DFT results

Compound, Space group, Case, Functional, Remark, Result, expt.
MnPt7, #139, +0.75% [001] uniaxial strain, PBEsol, -, volume 14.8 Å³ per atom, -
Rh3TiZr2, #71, +4.5% [001] uniaxial strain, TM, -, density of states within about 0.2 eV of the Fermi level 0.421 states/eV per atom, -
AuCuLi8, #88, +0.5% equibiaxial strain in (001), HSE12s, -, theoretical band gap 0.00 eV, -
BaPd2Zn, #59, -, AM05, doubtful: it includes the strain energy of another functional's geometry, formation energy -0.50 eV per atom, -
Cs2F5Mn, #123, +0.5% equibiaxial strain in (001), PET-OMat-S (machine-learned potential), not the ground state, "energy relative to the unstrained cell 0.116 meV/atom; mean in-plane stress, positive in tension 0.162 GPa", -
graphite (carbon), #194, "[11-20], [0001] shear strain component = +3%", optB88-vdW, -, theoretical band gap 0.00 eV, "unstrained C (graphite, P63/mmc): band gap = 0.0 eV (0 K)"
CuFe3, #63, -, PBEsol, -, formation energy 0.16 eV per atom, -
CaFe2O5Y, #123, -, HSE12s, -, volume 12.0 Å³ per atom, -
Ta2Mo5Co, Pmmm, -, HSE06, -, volume 15.6 Å³ per atom, -
α-O4SnW, -, -, r²SCAN, doubtful: it includes the strain energy of another functional's geometry, formation energy -2.03 eV per atom, O4SnW (phase not stated): formation enthalpy = -1163 kJ/mol (298 K)
Ag2Bi4Mg2Sr3, #164, -, TASK, doubtful: the gap is so narrow that the bands may be inverted, electron effective mass 0.02 electron masses, -
CaCoF5, C2/m, -3% biaxial strain in the (001) plane, LDA, -, largest spin moment on one atom 2.980 μB, -
CoNi4Al5, P3m1, -1.2% biaxial strain in the (0001) plane, PBEsol, -, lattice constant a 2.679 Å; lattice constant c 19.75 Å; density 5.796 g/cm³; mean distance to the nearest neighbour 2.419 Å; shortest distance from Al to its first shell of neighbours 2.401 Å; longest distance from Al to its first shell of neighbours 2.813 Å, -
B3In3N4P2, #38, -, r2SCAN+D3(BJ), -, longest distance from N to its first shell of neighbours 1.600 Å, -
C52H46O4, P-1, -, HSE06+D3, -, volume 9.2 Å³ per atom, "volume = 9.51 Å³/atom (100 K, diffraction)"
Cl2Po, #123, initial space group P4/mmm, MS1, -, density of states within about 0.2 eV of the Fermi level 0.494 states/eV per atom; mean Fermi velocity 8.304 10⁵ m/s, -
Ni2PdPt2Ru, #119, -, r²SCAN, doubtful, volume 13.5 Å³ per atom, -
Se8Ta2WZr, #187, -, r2SCAN+D3(BJ), -, formation energy -0.92 eV per atom, -
LaCdPS, R-3m, +1.8% shear strain between [0001] and [1-100], optB88-vdW, -, hole mass (harmonic mean over directions) 0.710 m_e, -
MgSn2I6, C2/m, -, r2SCAN+rVV10, -, formation energy -1.01 eV per atom, -
lanthanum monogermanide, #194, NiAs-type before relaxation, r²SCAN, -, density 5.668 g/cm³; mean distance to the nearest neighbour 3.152 Å; lattice constant a 4.259 Å; lattice constant c 7.889 Å; shortest distance from La to another atom 3.152 Å, -
6H-SiC, P63mc, -, r²SCAN, -, elastic Debye temperature 1192 K, "Debye temperature = 1200 K (6H, 300 K)"
CuAlSnSe4, Imma, -, HSE06, -, theoretical band gap 0.72 eV, CuAlSnSe4 (tetragonal): band gap = 1.9 eV
AsBi2Te, #166, -, HSE06, doubtful, density of states within about 0.2 eV of the Fermi level 0.567 states/eV per atom; mean Fermi velocity 10.14 10⁵ m/s, -
ReRh5Ni2, I4/mmm, -, PET-OMat-S (machine-learned potential), -, bulk modulus 239 GPa, -
W4AuGeC2, P-6m2, -, r²SCAN, -, elastic constant C33 364.5 GPa; elastic constant C44 94.47 GPa; Poisson's ratio (Hill average) 0.347; longitudinal speed of sound in a polycrystal 4.841 km/s; transverse speed of sound in a polycrystal 2.341 km/s; elastic Debye temperature 327.8 K, -
Fe3Al3Si, R-3m, -, PBEsol, without LO-TO splitting, highest zone-center phonon 463 cm⁻¹, -
Mn3NP, #63, ferromagnetic, HSE12, doubtful, volume 14.2 Å³ per atom, -
Ir2NiSe4, #12, -1.6% [001] uniaxial strain, r²SCAN, -, longest distance from Ir to its first shell of neighbours 2.797 Å, -
YAu4In, Cmmm, -, PET-OMat-S (machine-learned potential), without LO-TO splitting, highest zone-center phonon 210 cm⁻¹, -
HgMnSSe, Cm, on the lattice of HgZnSSe, HSE06, -, largest spin moment on one atom 4.495 μB, -
Au2CdGeSe2Te2, #42, -, r²SCAN, -, volume 28.8 Å³ per atom, -